{"formula": "Mg3V2O8", "sg": "Cmce", "xc": "DFT (r2SCAN)", "average volume per atom [Å³/atom]": 10.9}
{"formula": "GdBi", "sg": "Fm-3m", "xc": "DFT (r2SCAN)", "average volume per atom [Å³/atom]": 32.5}
{"formula": "CaTaN2", "sg": "R-3m", "xc": "DFT (r2SCAN)", "total magnetic moment per atom [Bohr magnetons per atom]": 0.00}
{"formula": "In3AlAs4", "sg": "P-43m", "case": "Sn incorporated on the In sublattice", "xc": "a hydrogen-like model (on r2SCAN+rVV10's band mass)", "remark": "a hydrogen-like estimate", "donor level below the CBM (HSE06) [eV]": 0.01, "HSE06 depth of the defect's deepest level from the nearer band edge [eV]": 0.01}
{"formula": "Y3Co2Ge4", "sg": "C2/m", "xc": "DFT (r2SCAN)", "E_surf for the lowest-energy termination of the most easily formed face [J m⁻²]": 0.98}
{"formula": "Na2CaV4O12", "sg": "P4/nbm", "xc": "r2SCAN+U", "bulk modulus B [GPa]": 49}
{"formula": "RbMo3S3", "sg": "P63/m", "xc": "DFT (r2SCAN)", "average volume per atom [Å³/atom]": 22.7}
{"formula": "Sr2N", "sg": "R-3m", "xc": "r2SCAN+rVV10", "theoretical density [g/cc]": 3.57, "signed distance to the hull of all other phases (positive above) [meV/atom]": -94, "crystal binding energy relative to isolated atoms [eV per atom]": 3.62, "total density of states (TDOS) at EF [per eV per atom]": 0.29, "observed": "density = 3.547 g/cm³ (X-ray)"}
{"formula": "Zr2ZnN (001)", "sg": "Cmcm", "xc": "DFT-PBEsol", "surface energy γ [J m⁻²]": 1.77}
{"formula": "Zr3Zn2O", "sg": "P4132", "case": "interstitial C", "xc": "DFT (r2SCAN)", "remark": "with one O atom pushed out of its site", "effective volume of one added carbon atom [Å^3]": 14.9}
{"formula": "calcium titanium oxide", "sg": "R3c", "xc": "DFT (r2SCAN)", "theoretical density [g/cc]": 3.98, "signed distance to the hull of all other phases (positive above) [meV/atom]": 10, "crystal binding energy relative to isolated atoms [eV per atom]": 6.50, "observed": "CaTiO3 (perovskite, Pnma): density = 4020 kg/m³"}
{"formula": "BaAg5", "sg": "P6/mmm", "xc": "DFT (r2SCAN)", "average volume per atom [Å³/atom]": 22.8, "observed": "volume = 21.94 Å³/atom (diffraction)"}